Simulation summary

We ran HSE06+D3(BJ) on Hf2Te5Se in Pm and found that its theoretical band gap is 0.00 eV.
We ran DFT-r2SCAN on In$_{2}$NiPdTi$_{2}$Zn$_{2}$ in P$\bar{4}$m2, #115 (remark: without LO-TO splitting) and found that its highest phonon wavenumber at q = 0 (without LO–TO splitting) is 254 cm⁻¹.
We ran PET-OMAD-S (machine-learned potential) on Ti$_{2}$Rh intermetallic in I4/mmm, #139 (-2.4% equibiaxial strain in (001)) (remark: without LO-TO splitting) and found that its highest phonon wavenumber at q = 0 (without LO–TO splitting) is 339 cm⁻¹.
We ran DFT-PBEsol on LiRhS2 in R-3m (remark: without LO-TO splitting) and found that its highest phonon wavenumber at q = 0 (without LO–TO splitting) is 318 cm⁻¹.
We ran DFT-r2SCAN on Zn2SSe in P3m1 (+1.5% uniaxial strain along [0001]) and found that its cell parameter a is 3.887 Å, its cell parameter along the c axis is 6.508 Å, its density ρ is 4.715 g/cc, its mean distance to the closest neighbouring atom is 2.374 Å, its min. S–1NN distance is 2.350 Å and its first-shell S bond distance (max.) is 2.370 Å.
We ran optB88-vdW on the lithium copper scandium telluride LiCuSc$_{2}$Te$_{4}$ in I$\bar{4}$2m, #121 and found that its electron band mass is 1.28 m_e.
When Ta5Au in Cmmm is calculated with MS-PBEl, the DOS near E$_{F}$ (about ±0.2 eV) is 0.850 states/eV per atom.
We ran PBEsol+DMFT on sulvanite-type Cu$_{3}$Te$_{4}$V and found that its maximum long-time d-shell magnetic moment in the paramagnetic phase is 0.000 Bohr magnetons and its maximum short-time (τ = 0) d-shell moment is 1.889 Bohr magnetons.
When Zr$_{4}$RhGa intermetallic in I422, #97 is calculated with DFT-r2SCAN, the DOS near E$_{F}$ (about ±0.2 eV) is 0.790 states/eV per atom, the free-carrier plasma energy averaged over all directions is 3.123 eV, the basal-plane Drude plasma energy ħω_p is 2.289 eV, the ħω_p,c is 4.333 eV, the direction-averaged ρλ is 17.70 10⁻¹⁶ Ω m² and the resistivity–mean free path product in the basal plane is 30.17 10⁻¹⁶ Ω m².
When NiMn intermetallic in R$\bar{3}$m, #166 is calculated with DFT-r2SCAN, the mean atomic volume is 12.2 A^3/atom. Experimentally, NiMn (P4/mmm) has a volume of 11.89 Å³/atom (diffraction).
When In3GaO6 in R3 is calculated with SevenNet-0 (machine-learned potential), the E$_{f}$ is -1.64 eV atom⁻¹.
We ran MS-B86bl on RhSn$_{2}$ intermetallic in Fm$\bar{3}$m, #225 and found that its DOS near E$_{F}$ (about ±0.2 eV) is 0.376 states/eV per atom and its average Fermi velocity is 8.638 10⁵ m/s.
We ran QSGW on the beryllium mercury selenide BeHg$_{4}$Se$_{5}$ in I$\bar{4}$, #82 and found that its theoretical band gap is 0.78 eV.
We ran DFT (LDA) on the titanium indium nitride Ti$_{6}$In$_{2}$N in P$\bar{3}$m1, #164 (remark: doubtful: it includes the strain energy of another functional's geometry) and found that its E$_{f}$ is -0.70 eV atom⁻¹.
When BIn$_{3}$N$_{3}$P in P3m1, #156 is calculated with MACE-MPA-0 (machine-learned potential) (remark: without LO-TO splitting), the highest phonon wavenumber at q = 0 (without LO–TO splitting) is 741 cm⁻¹.
We ran DFT-HSE06 on Al2In in C2/m and found that its theoretical band gap is 0.00 eV.
When NaO3 in P21 (-1% uniaxial strain along [001]) is calculated with r²SCAN+rVV10, the mean atomic volume is 12.6 A^3/atom. Experiment gives unstrained NaO3 (Imm2) a volume of 13.33 Å³/atom (diffraction).
We ran PET-OMat-S+D3(BJ) (machine-learned potential) on GaAl3AsSb3 in R3m (+1.5% uniaxial strain along [1-100]) and found that its minimum optical phonon frequency ω$_{min}$ at the Γ point (imaginary modes negative) is 36.53 cm⁻¹.
When the strontium iron tungsten oxide Sr$_{2}$FeWO$_{6}$ in Fm$\bar{3}$m, #225 is calculated with PET-OMat-S (machine-learned potential) (remark: without LO-TO splitting), the highest phonon wavenumber at q = 0 (without LO–TO splitting) is 770 cm⁻¹.
We ran DFT-PBEsol on Ca2PdAu in Amm2 and found that its Poisson's ratio ν$_{H}$ in the Hill approximation is 0.313, its aggregate compressional wave velocity V$_{P}$ is 3.541 km/s, its aggregate shear-wave velocity V$_{S}$ is 1.846 km/s and its Debye temperature from elastic wave velocities is 214.5 K.
When orthorhombic Sb$_{2}$Se$_{3}$ in Pnma, #62 (uniaxially strained by +2% along [001]) is calculated with DFT (LDA), the E(ε) − E(0) is 1.457 meV per atom and the uniaxial normal stress (compression negative) is 0.938 GPa.
We ran DFT-r2SCAN on Sc$_{3}$ZrCu$_{2}$ intermetallic in P4/mmm, #123 (-1.2% equibiaxial strain in (001)) (remark: without LO-TO splitting) and found that its highest phonon wavenumber at q = 0 (without LO–TO splitting) is 213 cm⁻¹.
When VCuAl intermetallic in I4mm, #107 (using the TaCuAl cell parameters) is calculated with DFT-PBEsol, the electrical resistivity at 300 K is 56.0 uOhm cm.
We ran LDA (VWN) on the tantalum niobium sulfide TaNb$_{5}$S$_{6}$ in P$\bar{3}$1m, #162 (+3% equibiaxial strain in (0001)) and found that its DOS near E$_{F}$ (about ±0.4 eV) is 0.648 states/eV per atom.
We ran DFT (LDA) on BSe in R$\bar{3}$m, #166 (+1.6% equibiaxial strain in (0001)) and found that its mean atomic volume is 15.9 A^3/atom.
When Br$_{2}$ISc in C2/m, #12 is calculated with r²SCAN+rVV10, the ⟨d⟩ from the Sc site to its 10 NNs is 3.186 Å.
When Ag$_{2}$CuGeS$_{4}$ in I$\bar{4}$, #82 is calculated with SevenNet-l3i5 (machine-learned potential), the E$_{f}$ is -0.22 eV atom⁻¹.
When CoNiAgIr intermetallic in Pmm2, #25 (uniaxially strained by -0.5% along [010]) is calculated with DFT-HSE06, the DOS near E$_{F}$ (about ±0.2 eV) is 0.333 states/eV per atom, the spin polarization near the Fermi level is -18.56 %, the highest spin moment of any atom is 2.354 Bohr magnetons, the E(ε) − E(0) is 0.263 meV per atom and the uniaxial normal stress (compression negative) is -1.202 GPa.
When Ta in Im$\bar{3}$m, #229 is calculated with WC, the DOS near E$_{F}$ (about ±0.2 eV) is 1.371 states/eV per atom, the average Fermi velocity is 5.894 10⁵ m/s, the free-carrier plasma energy averaged over all directions is 8.894 eV and the direction-averaged ρλ is 4.208 10⁻¹⁶ Ω m². In the lab, it shows a plasma energy of 6.2 eV.
We ran PET-MAD-S 1.6 (machine-learned potential) on Cl$_{3}$F$_{3}$GaTl in P1, #1 and found that its aggregate shear-wave velocity V$_{S}$ is 1.912 km/s and its Debye temperature from elastic wave velocities is 237.2 K.
We ran DFT-HSE06 on SnGe in P63mc and found that its DOS near E$_{F}$ (about ±0.2 eV) is 0.011 states/eV per atom.
We ran DFT-HSE06 on Ca$_{2}$NaOSb in P4/mmm, #123 and found that its theoretical band gap is 1.36 eV.